Computed values

According to DFT (PBEsol), MgCu2SnTe4 [I-42m] has a formation energy per atom of -0.26 eV/atom. According to r2SCAN+SOC, Pt<sub>2</sub>PdZn<sub>4</sub> [I4/mmm] has a cell volume per atom of 15.4 Å³/atom. At the DFT (r2SCAN) level, FeRhF<sub>6</sub> [R-3] shows a formation energy per atom of -2.20 eV/atom. At the DFT (PBEsol) level, TiIrCu [Cmcm] (keeping the TiCoCu lattice) shows a calculated E<sub>g</sub> of 0.00 eV. At the DFT (PBEsol) level, La<sub>4</sub>SeS<sub>3</sub>F<sub>4</sub> [Fmm2] shows a K<sub>0</sub> of 93 GPa. According to rVV10, LaY<sub>2</sub>Tl<sub>3</sub>Se<sub>6</sub> [C2/m] (remark: doubtful: it includes the strain energy of another functional's geometry) has a formation energy per atom of -1.41 eV/atom. According to PET-MAD-S 1.6 (machine-learned potential), Zn<sub>4</sub>S<sub>3</sub>O [P6<sub>3</sub>mc] has a mixing enthalpy with respect to P63mc ZnO and P63mc ZnS of 51.31 meV/atom. At the DFT (PBEsol) level, Sn<sub>2</sub>HfO<sub>4</sub> [P4<sub>2</sub>/mbc] shows a calculated E<sub>g</sub> of 1.78 eV. According to DFT (PBEsol), Pd<sub>5</sub>SnSi [P4/mmm] has a cell volume per atom of 15.4 Å³/atom. According to DFT (r2SCAN), InAl<sub>2</sub>As<sub>3</sub> [Imm2] (-3.6% biaxial (001) strain at constant perpendicular cell length) has a lowest optical-branch frequency at the BZ center (negative for an imaginary mode) of 63.30 1/cm. According to DFT (PBEsol), Ga<sub>2</sub>In<sub>5</sub>As<sub>2</sub>Sb<sub>5</sub> [R3m] (remark: without LO-TO splitting) has a highest phonon wavenumber at q = 0 (without LO–TO splitting) of 235 1/cm. According to DFT (r2SCAN), wurtzite-derived Zn<sub>2</sub>PN<sub>3</sub> (+2% [100] uniaxial strain) has a strain-induced change in total energy of 3.598 meV/atom and a longitudinal stress in uniaxial tension (+) or compression (−) of 5.519 GPa. According to DFT (r2SCAN), corundum-type V<sub>2</sub>O<sub>3</sub> [R-3c] has an average DOS within approximately ±0.2 eV of the Fermi level of 0.504 states/eV per atom, a DOS spin polarization near E<sub>F</sub> of 100 % and a largest local magnetic moment (spin contribution) of 1.660 μ_B. As measured, it has an ordered moment of 1.2 μB (for V). At the hybrid DFT (HSE06) level, Sc8CuRuRh2 [I4/mmm, No. 139] shows a cell volume per atom of 20.0 Å³/atom. At the PBEsol+D3 level, CdI2-type SiS<sub>2</sub> [P-3m1] (+1.5% [11-20] uniaxial strain) shows a cell volume per atom of 17.6 Å³/atom. In the lab, unstrained SiS2 (I-42d) shows a volume of 21.34 Å³/atom (diffraction). According to DFT (r2SCAN), TiAgZnIn [P4mm] has a resistivity–mean free path product in the basal plane of 13.39 10⁻¹⁶ Ω m² and a ρ<sub>0λ</sub> along c of 18.11 10⁻¹⁶ Ω m². At the DFT (r2SCAN) level, AgNO<sub>3</sub> [R-3c] (under +1.5% shear between [0001] and [11-20]) shows a calculated E<sub>g</sub> of 2.05 eV. At the DFT (r2SCAN) level, BeCd<sub>2</sub>Te<sub>3</sub> [P3m1] (+2.4% biaxial (0001) strain at constant perpendicular cell length) shows a strain-induced change in total energy of 10.06 meV/atom and a mean biaxial stress (tension positive) of 2.060 GPa. At the r2SCAN+D3(BJ) level, Mg2BrI3 [Pm] (+3% uniaxial strain along [010], other dimensions held) shows a lowest optical-branch frequency at the BZ center (negative for an imaginary mode) of 62.66 1/cm. According to DFT (LDA), Co<sub>2</sub>AlGe<sub>2</sub> [P-3m1] has a K<sub>0</sub> of 166 GPa. At the HSE12s level, Mg<sub>3</sub>Hf<sub>3</sub>NiPd<sub>5</sub> [Cmm2] (under 8 GPa) shows a calculated E<sub>g</sub> of 0.00 eV. At the DFT (PBEsol) level, BaWF<sub>6</sub> [Fm-3m] (+2% [001] uniaxial strain) (remark: doubtful: the average over energy may be far from the value at the Fermi level itself, and can even change the other way) shows an average DOS within approximately ±0.2 eV of the Fermi level of 1.930 states/eV per atom. According to DFT (PBEsol), Li<sub>3</sub>AgIn<sub>2</sub>Cl<sub>6</sub> [C2] has a cell volume per atom of 22.3 Å³/atom. According to HSE03, In<sub>2</sub>Ga<sub>2</sub>N<sub>3</sub>As [Pmm2] (biaxial ε<sub>∥</sub> = +1.2%, (010) plane) has an average DOS within approximately ±0.2 eV of the Fermi level of 0.087 states/eV per atom, a strain-induced change in total energy of 3.277 meV/atom and a mean biaxial stress (tension positive) of 2.701 GPa.